DFT results

Formula; Space group; System; Functional; Remark; Result; expt.
rhombohedral Ge7Si2Sn; R3m; biaxial ε∥ = +2.25%, (0001) plane; DFT (r2SCAN); -; "energy relative to the unstrained cell 11.99 meV/atom; mean in-plane stress, positive in tension 3.512 GPa"; -
tetragonal Ga2InN3; I-4m2; -; DFT-PBE; -; mean electron mass 0.07 m_e; -
luzonite-type AlAs4Ga3; -; -; DFT (r2SCAN); -; mean electron mass 0.08 m_e; -
RbInH4; I-4m2; -; HSE06@PBE; -; theoretical smallest direct gap 4.400 eV; -
monoclinic H2KO3PS; Cm; biaxial ε∥ = -0.5%, (010) plane; DFT-PBEsol; -; "hole mass (harmonic mean over directions) 6.721 m_e; energy relative to the unstrained cell 0.204 meV/atom; mean in-plane stress, positive in tension -0.211 GPa"; -
tetragonal I4Li2Mg; P-42m; -; PET-OMAD-S (machine-learned potential); -; "shear modulus (Hill average) 4.20 GPa; Young's modulus (Hill average) 11.11 GPa; elastic constant C11 13.55 GPa; elastic constant C12 7.23 GPa; elastic constant C13 9.57 GPa; elastic constant C33 15.06 GPa"; -
orthorhombic Mo2W3; Fmmm; biaxial ε∥ = +2%, (001) plane; DFT-PBEsol; -; "density of states within about 0.2 eV of the Fermi level 0.523 states/eV per atom; energy relative to the unstrained cell 19.27 meV/atom; mean in-plane stress, positive in tension 9.632 GPa"; -
tetragonal CdCu2O4; I4_1/amd; -; DFT (LDA); -; volume 11.6 Å³/atom; -
SbFeO3; R3c; spins ferromagnetic; DFT (LDA); doubtful; density of states within about 0.2 eV of the Fermi level 0.788 states/eV per atom; -
BiSbSe2Te; -; ultrathin sheet, isotropic in-plane strain of -1%; PBE0@PBE; -; electron affinity 4.21 eV; -
orthorhombic AsBGa5Sb5; Pmm2; -; DFT-PBEsol; -; "density 5.624 g/cm³; mean distance to the nearest neighbour 2.533 Å; lattice constant a 4.149 Å; lattice constant b 4.169 Å; lattice constant c 17.81 Å; mean distance from the B site to its 4 nearest neighbours 2.355 Å"; -
β-plumbic oxide; -; -; DFT-PBE; without LO-TO splitting; top optical phonon 581 cm-1; highest zone-centre phonon 653 cm⁻¹ (Raman)